First-principles data

Formula  Space group  System  Theory  Remark  Result  experiment
LiBiO3  R-3  -  r²SCAN+rVV10  -  formation energy -1.3 eV atom⁻¹  -
BaAg2GeS4  I222  -  DD-r²SCANH with spin-orbit coupling  -  lowest direct band-to-band transition energy minus band gap in DD-r2SCANH 0.06 eV  -
ScW2Mo  P3m1  (0001) surface  r²SCAN  -  surface energy per unit area 2.5 J m-2  -
Cs6Cu12ScTi2Mo2ReTe8Se12S4 (021)  C2  -  r²SCAN  may be polar  surface energy per unit area 0.3 J m-2  -
antifluorite Mg2Sn  Fm-3m  H at an interstitial site (H_i)  r²SCAN  -  excess volume of the cell with one added H atom over the pristine cell 3.3 Å^3; change in total magnetic moment of the cell on adding one H atom 0.00 μB  -
Sr3B2N4  Pm-3m  Na on Sr's site  the study of a defect (r²SCAN, against HSE06's band edges, with one trapped carrier's self-interaction removed)  -  E_form (mid-gap Fermi level, growth conditions favoring the defect) 1.46 eV  -
HgMnTe3O12  P2  (001) surface  learned potential, on a structure that it relaxed and DFT didn't  -  H2O adsorption energy E_ads by machine-learned force field (MLFF-optimised geometry, not re-optimised with DFT) -1.09 eV; NH3 adsorption energy E_ads by machine-learned force field (MLFF-optimised geometry, not re-optimised with DFT) -1.80 eV; adsorption energy of H2O relative to that of NH3 from a machine-learned interatomic potential (geometry optimized with the potential, not with DFT) 0.71 eV  -
KSnF3  P213  -  r²SCAN  -  magnetic moment 0.0 μ_B/atom  -
LuHfTaNbC4  P2/m  -  r²SCAN  -  crystal density 11.57 g/cm3; formation energy ΔEcp relative to the most competing phases 4 meV/atom; crystal binding energy relative to isolated atoms 7.74 eV atom⁻¹; total DOS at the Fermi energy 0.21 per eV per atom  -
Pt8Ge  P-31m  (2-1-12) surface  r²SCAN  -  surface energy per unit area 1.5 J m-2  -
MnAuS2  R-3m  -  r²SCAN  -  formation energy -0.6 eV atom⁻¹  -
ScRe3N6 (10-13)  P6322  -  r²SCAN  -  surface energy per unit area 2.1 J m-2  -
CsHf3Te3 (21-30)  P63/m  -  r²SCAN+rVV10  -  surface energy per unit area 0.3 J m-2  -
TaS2I2  C2/m  -  G0W0 from r²SCAN (with r²SCAN's spin-orbit coupling added)  -  minimum vertical band gap from one-shot GW with spin-orbit coupling 2.65 eV; calculated ΔEg (direct minus fundamental, SOC-corrected G0W0) 0.05 eV  -
HfTiO4  Pca21  -  HSE  -  calculated minimum direct band gap 4.63 eV  -
Gd3TiO5N  Cmc21  -  HSE  -  calculated band gap 4.3 eV  -
ZrSe2  P63/mmc  -  HSE  -  calculated minimum direct band gap 0.70 eV; calculated band-gap energy (incl. SOC) 0.54 eV; crystal density 5.03 g/cm3; formation energy ΔEcp relative to the most competing phases 44 meV/atom  ZrSe2 (P-3m1): smallest direct gap = 1.61 eV, band gap = 1.2 eV, density = 5.47 g/cm³
Ca3AlAs3  Pnma  -  r²SCAN  -  crystal density 3.59 g/cm3; formation energy ΔEcp relative to the most competing phases -30 meV/atom; crystal binding energy relative to isolated atoms 3.90 eV atom⁻¹  -
W6GeSi  Pmma  -  r²SCAN  -  calculated band gap 0.0 eV  -
Si2O(BO3)2  R-3  -  r²SCAN  -  magnetic moment 0.0 μ_B/atom  -
orthorhombic antiperovskite Ca3SiO  Pnma  -  r²SCAN  -  mean atomic volume 21 Å3/atom  volume = 20.98 Å³/atom (diffraction)
NaSn2(PO4)3  R-3  (10-14) surface  r²SCAN  -  surface energy per unit area 1.0 J m-2  -
Cu3Cd2Si  P4132  -  r²SCAN  -  bulk modulus B0 117 GPa  -
Hf3TiPoTe  P4mm  (001) surface  r²SCAN+D4  -  surface energy per unit area 0.2 J m-2  -
Na2Ba3Sr3Ca2B6N12  P-1  -  an estimate of Ce³⁺'s light (PBEsol ΔSCF and a learned potential's force constants, scaled to measurement)  -  est. Ce(III) 5d-to-4f transition energy in emission 2.26 eV  -
ScFe6In2Sn4  P6/mmm  -  r²SCAN  the magnetic order is undecided  magnetic moment 0.0 μ_B/atom  -
KC4Bi2Se  P2/m  -  r²SCAN+rVV10  -  bulk modulus B0 55 GPa  -
Ru7IrO16  Immm  neutral vacancy on the O sublattice (VO), oxygen-rich environment  r²SCAN  -  defect formation enthalpy ΔHf 4.0 eV  -
Cs16Li16Co7O28(CO4)  P1  -  r²SCAN+U  -  formation energy -1.6 eV atom⁻¹  -
Rb2NbO3  C2/m  -  HSE  -  calculated minimum direct band gap 2.04 eV  -
TaW17TcS35  Cm  -  r²SCAN+rVV10  -  crystal density 7.72 g/cm3; formation energy ΔEcp relative to the most competing phases 64 meV/atom; crystal binding energy relative to isolated atoms 5.76 eV atom⁻¹  -
Ba3SrIn4O10  P42/mmc  -  r²SCAN  -  crystal density 6.48 g/cm3; formation energy ΔEcp relative to the most competing phases 51 meV/atom; crystal binding energy relative to isolated atoms 4.85 eV atom⁻¹  -